Y2AlInCl8 in P-1 / r2SCAN+rVV10 / lowest zone-center optical phonon frequency (negative if imaginary) -105.3 cm^-1
NiCu4Sn in F-43m / r2SCAN meta-GGA / mean density of states in a window of roughly ±0.2 eV centred on E_F 0.570 states/eV per atom
LaMn2Si2 in I4/mmm / LAK / mean density of states in a window of roughly ±0.2 eV centred on E_F 0.486 states/eV per atom / spin polarisation of the electronic states near the Fermi level -52.25 % / maximum atom-resolved spin moment 3.959 μ_B [experiment: ordered moment = 2.4 μB (for Mn, 2 K, neutron diffraction)]
beta-HgS in F-43m, +1% uniaxial strain along [001], other dimensions held / optPBE-vdW / E_strain 0.412 meV per atom / uniaxial stress (tension positive) 0.561 GPa
AgAlSiS4 in I-4 / HSE06 hybrid DFT / computed E_g (direct) 4.265 eV
MnFe2Ni3 in P2/m / PET-OMat-S (machine-learned potential) / formation energy from the elements 0.0 eV/atom
Ba2CuO2F2 in I4/mmm / SevenNet-l3i5 (machine-learned potential) / shear modulus (VRH average) 35.89 GPa / Young's modulus (Voigt–Reuss–Hill average) 93.01 GPa / C11 139.7 GPa / C12 59.43 GPa / C13 42.21 GPa / C33 120.4 GPa
MgLaZn2Ge2 in P-3m1 / BLYP / formation energy from the elements -0.4 eV/atom
Zr2AuAg in P4/mmm / GGA-PBEsol / θ_D^el 232.0 K
γ-GaSe in R3m, -1% uniaxial strain along [1-100] / r2SCAN+D3(BJ) / E_strain 0.736 meV per atom / uniaxial stress (tension positive) -0.963 GPa
CaAl2Sb2 in R-3m / HSE06 hybrid DFT / computed E_g 0.3 eV
BaSrFe4P2As2 in Amm2 / TPSS / mean density of states in a window of roughly ±0.4 eV centred on E_F 0.697 states/eV per atom
CsRbAu2O4 in Amm2, at 1 GPa / r2SCAN meta-GGA / lowest zone-center optical phonon frequency (negative if imaginary) 55.37 cm^-1
NaLaHfSnO6 in R3 / GGA-PBEsol / total (electronic + ionic) dielectric constant 35
Co3NiMn4 in Im-3m / HSE06 hybrid DFT / mean density of states in a window of roughly ±0.4 eV centred on E_F 0.666 states/eV per atom / spin polarisation of the electronic states near the Fermi level -67.96 % / maximum atom-resolved spin moment 3.789 μ_B / mixing energy relative to NiMn and CoMn in the Pm-3m structure 7.180 meV per atom
ZnMoN2 in P6_3/mmc / DFT-LDA / lowest zone-center optical phonon frequency (negative if imaginary) 70.16 cm^-1
HfSeTe in P3m1, at 1.5 GPa / BEEF-vdW / mean density of states in a window of roughly ±0.2 eV centred on E_F 0.234 states/eV per atom
Mg2Si2P3As in C2 / r2SCAN+D4 / lowest zone-center optical phonon frequency (negative if imaginary) 112.6 cm^-1 / mean electronic dielectric constant ε_∞ 7.957 / long-wavelength index of refraction (isotropic average) 2.821
orthorhombic tridymite (SiO2) in C222_1, +1.6% uniaxial strain along [100], other dimensions held / HSE06+BSE / E_b (lowest direct exciton) 1.345 eV / refractive index n at 589 nm with electron-hole interaction 1.521 [experiment: unstrained SiO2 (quartz, P3121): refractive index = 1.5442 (at 589 nm, 293 K); unstrained SiO2 (α-quartz, P3121): exciton binding energy = 0.6 eV (single crystal, approximate, absorption edge minus first exciton peak)]
RbBeBr2Cl in Cmc21 / r2SCAN+D3(BJ) (remark: doubtful: it includes the strain energy of another functional's geometry) / mixing energy relative to RbBeCl3 and RbBeBr3 in the Cmc21 structure -1.815 meV per atom
TiAuGa in F-43m / GGA-PBEsol / computed E_g (direct) 0.916 eV
ordered Ta0.75Nb0.25S2 in R-3m / rVV10 / average volume per atom 20 Å3/atom
Ti4TaCo5 in P4/mmm / r2SCAN meta-GGA / mean density of states in a window of roughly ±0.2 eV centred on E_F 0.692 states/eV per atom / spin polarisation of the electronic states near the Fermi level 36.58 % / maximum atom-resolved spin moment 1.269 μ_B
MgZn2As2 in P-3m1, on the lattice of MgZn2P2 / SevenNet-l3i5 (machine-learned potential) (remark: without LO-TO splitting) / top zone-centre optical mode 226 cm^-1